Computed values

With PET-OMat-S (machine-learned potential), we obtain for ordered Mg0.25Cd0.75Se0.5Te0.5 (P3m1, trigonal) a volume of 32.5 Å³ per atom. Calculations on SnGeSiS6 (P2, monoclinic) with SevenNet-0 (machine-learned potential) yield a volume of 31.6 Å³ per atom. In the lab, ZnSe (F-43m) shows a volume of 22.76 Å³/atom (diffraction). Calculations on zinc-blende ZnSe (F-43m, cubic) with GGA-PBE yield a volume of 23.8 Å³ per atom. Calculations on FeCo2Mn (P4mm, tetragonal) with SevenNet-0 (machine-learned potential) yield a volume of 10.4 Å³ per atom. With DFT-LDA, we obtain for NaSbTe2 (R-3m, rhombohedral) (+2.4% strain applied along the [0001] axis) a volume of 30.1 Å³ per atom. Calculations on Sn3S2Se (P-3m1) (+1% uniaxial strain along [11-20]) with PET-MAD-S 1.6 (machine-learned potential) yield a volume of 25.7 Å³ per atom. With GGA-PBEsol, we obtain for ordered Ge0.875Si0.125 (C2/m, monoclinic) a volume of 22.6 Å³ per atom. Calculations on Mn6RuPtN2 (P4/mmm, tetragonal) (+1% isotropic strain within the (110) plane) with SevenNet-0 (machine-learned potential) yield a volume of 11.6 Å³ per atom. Experiment gives unstrained TiS (P63/mmc) a volume of 15.18 Å³/atom (diffraction). With LAK, we obtain for TiS (P63/mmc, hexagonal) (+3% strain applied along the [11-20] axis) a volume of 15.5 Å³ per atom. With GGA-PBEsol, we obtain for TiMo (Cmmm) a volume of 15.4 Å³ per atom. As measured, GaPO4 (P3121) has a volume of 12.60 Å³/atom (173 K, diffraction). Calculations on GaPO4 (I-4, tetragonal) with GGA-PBEsol yield a volume of 15.1 Å³ per atom. With r2SCAN meta-GGA, we obtain for RuSi2 (Fm-3m, cubic) a volume of 14.9 Å³ per atom.